DFT results

crystal, space group, case, method, remark, result, experimental value
orthorhombic nickel monoboride (NiB), "Cmcm, no. 63", "biaxial ε∥ = +1%, (001) plane", GGA-PBEsol, without LO-TO splitting, highest-frequency Γ mode without LO–TO splitting 795 cm-1, -
B1 barium selenide, -, under 4 GPa pressure, TPSS, -, atomic volume 33.6 Å³ per atom, BaSe (Fm-3m) at ambient pressure: volume = 35.94 Å³/atom (diffraction)
trigonal ordered GaP0.5As0.5, "P3m1, no. 156", -, GGA-PBEsol, -, lattice constant a 3.910 angstrom; unit-cell parameter c 6.450 angstrom; ρ_calc 4.771 g/cc; mean nearest-neighbor separation 2.383 angstrom, -
Rb2NaRhF6, Fm-3m, on the lattice of K2NaRhF6, r²SCAN, doubtful, hole eff. mass (directional harmonic avg.) 6.620 m₀, -